Simulation summary

orthorhombic MnGeO<sub>3</sub> (Pbca, No. 61) / PBEsol / spin magnetic moment μ<sub>S</sub> on the manganese atom: 3.98 μ_B; vs lab value: ordered moment 4.27 μB (orthopyroxene (enstatite type), for Mn, 1.1 K, second Mn sublattice, neutron diffraction)
MnGeP2 (I-42d) / optB88-vdW / spin magnetic moment μ<sub>S</sub> on the manganese atom: 3.41 μ_B
spinel ZnMn<sub>2</sub>O<sub>4</sub> / r2SCAN+D4 / spin magnetic moment μ<sub>S</sub> on the manganese atom: 3.24 μ_B
YMnO3 (P63cm) / HSE06+D3 / spin magnetic moment μ<sub>S</sub> on the manganese atom: 3.22 μ_B; vs lab value: ordered moment 2.9 μB (hexagonal, for Mn, 30 K, neutron powder diffraction)